SevenNet-l3i5 (machine-learned potential) predicts that MnSiTa₄ (P4/mcc, No. 124) has a volume per atom of 16.2 Å³ per atom.
vdW-DF3-opt2 predicts that AsF₅Ge (P1, No. 1) has a volume per atom of 16.0 Å³ per atom.
PET-MAD-S 1.6 (machine-learned potential) gives Ca2Pd6Sn (P-3m1) a volume per atom of 19.0 Å³ per atom.
PET-MAD-S 1.6 (machine-learned potential) predicts that Ti3Nb3C2 (Pmm2) has a volume per atom of 14.7 Å³ per atom.
MACE-MPA-0 (machine-learned potential) gives YInO3 (Pnma) a volume per atom of 13.4 Å³ per atom. In the lab, YInO3 (P63cm) shows a volume of 13.86 Å³/atom (diffraction).
r²SCAN gives La₃LuO₂₄W₆ (P1, No. 1) a volume per atom of 14.7 Å³ per atom.
HSE06 gives Cd8S6TeSe (Pm) a volume per atom of 27.1 Å³ per atom.
SevenNet-l3i5 (machine-learned potential) gives Au₄GeZn (Fddd, No. 70) (remark: doubtful: it relaxed to a cell whose proportions differ from the given one's by over 8%) a volume per atom of 19.0 Å³ per atom.
r²SCAN predicts that Ag₂GaZnZr₁₂ (Fm3̄, No. 202) has a volume per atom of 21.0 Å³ per atom.
PBEsol gives TiHfNbC3 (I4mm) a volume per atom of 11.1 Å³ per atom.
MACE-MPA-0 (machine-learned potential) predicts that Ge₃SSe₄Sn₂ (Cm, No. 8) has a volume per atom of 24.7 Å³ per atom.
PET-OMat-S (machine-learned potential) predicts that CNTa₂ (Cmc2₁, No. 36) has a volume per atom of 11.2 Å³ per atom.